Simulation summary

mBEEF gives Ge₅Si₄C [R3m] a density of states within about 0.2 eV of the Fermi level of 0.039 states/eV per atom. r2SCAN+rVV10 predicts that Al₇Ni₅Rh₂ [P2/m] has a density of states within about 0.4 eV of the Fermi level of 0.426 states/eV per atom. HSE06 predicts that the (010) surface of Rb2ZrCl4Br2 [C2/m] (14.5 Å film) has a calculated smallest direct gap of 4.517 eV. When bulk Rb2ZrCl4Br2 (alloy, Fm-3m) is measured, the optical gap is 3.78 eV (optical band gap). r²SCAN predicts that Al₃Cu₂CoZrSc₂(010) [Amm2] (5.7 Å thick layer) has a density of states within about 0.2 eV of the Fermi level of 0.821 states/eV per atom. WC gives the (111) surface of L12 AgCu3 [Pm-3m] (8.6 Å film) a density of states within about 0.2 eV of the Fermi level of 0.269 states/eV per atom. PBEsol predicts that Ni₃Ti₅ [Im3̄m] has a shear modulus (Hill average) of 26.81 GPa, a Young's modulus (Hill average) of 76.01 GPa, an elastic constant C11 of 201.4 GPa, an elastic constant C12 of 129.7 GPa, an elastic constant C44 of 22.04 GPa and a Poisson's ratio (Hill average) of 0.417. r²SCAN predicts that CdHgZn2Se4 [Pm] has a bulk modulus of 57 GPa. r²SCAN predicts that ordered Fr₂PdSb₀.₇₅As₀.₂₅ [Imm2] has a mean distance from Sb to its 2 nearest neighbours of 2.579 Å. r2SCAN+D3(BJ) gives Ta substituting for Ti in ScHfTi2Sb2 [I4mm] (1 in 10) a density of states within about 0.4 eV of the Fermi level of 0.713 states/eV per atom. PBEsol gives Cu₂Hf(101̄1) [P6/mmm] (6.7 Å thick layer) a density of states within about 0.2 eV of the Fermi level of 0.761 states/eV per atom. AM05 gives Bi substituting for Te in MgY2Te4 [I41/amd] (1 in 16) (remark: doubtful: it includes the strain energy of another functional's geometry) a substitution energy of 2.3 eV. PBEsol gives a substitutional vanadium impurity at the hafnium site in hafnon (hafnium silicate) (x_V = 25%) a net spin moment of the cell of 1 μB and a largest spin moment on one atom of 0.915 μB. HSE06 predicts that Al₃Ni₂PdHf₃ [P6̄2m] has a calculated band gap of 0.0 eV. r2SCAN+rVV10 gives CrTl₂NaCl₆ [P3̄m1] a largest spin moment on one atom of 2.808 μB. r²SCAN gives BiBa₂KO₅(100) [Immm] (8.6 Å thick layer) an ionization energy of 4.2 eV. SevenNet-l3i5 (machine-learned potential) gives Fe₅Sb₄ [I4/m] (remark: doubtful: it relaxed to a cell whose proportions differ from the given one's by over 8%) an elastic constant C44 of 34.36 GPa, a Poisson's ratio (Hill average) of 0.340, a longitudinal speed of sound in a polycrystal of 3.374 km/s, a transverse speed of sound in a polycrystal of 1.662 km/s and an elastic Debye temperature of 215.1 K. HSE06 predicts that frankdicksonite (barium fluoride) has a calculated widest gap near the Fermi level of 8.738 eV and a calculated gap between filled and empty levels of 8.738 eV. Experimentally, it has a band gap of 10.5 eV. HSE06 predicts that LaPtBi [P63mc] has a density of states within about 0.4 eV of the Fermi level of 0.244 states/eV per atom. PBEsol predicts that ordered In₀.₅Ga₀.₅P₀.₅Sb₀.₅(010) [Cm] (6.3 Å thick layer) has a surface energy of 0.6 J/m². HISS predicts that the (10-11) surface of ilmenite-type ZnTiO3 [R-3] (4.2 Å film) has a calculated smallest direct gap of 5.683 eV. Measurements on bulk ZnTiO3 (R-3) find a band gap of 3.06 eV. HSE06+D3(BJ) predicts that a sheet of ordered W₀.₂Mo₀.₈SSe [Cm] (1-layer) (remark: doubtful) has an electron affinity of 4.0 eV. r2SCAN+D4 gives barium orthosilicate(010) [P2₁/m] (8.5 Å thick layer) a surface energy of 0.7 J/m². r²SCAN predicts that a neutral palladium-on-iron antisite (next to 8 Co and 4 Fe) in Pd₂Co₇Fe₃ [Pmmm] (36-atom host supercell, chemical potentials taken from the elemental phases) has a formation energy of 0.1 eV. PBEsol predicts that Hg substituting for Zn in Nb3Zn [Pm-3n] (1 in 8) has a substitution energy of 0.1 eV.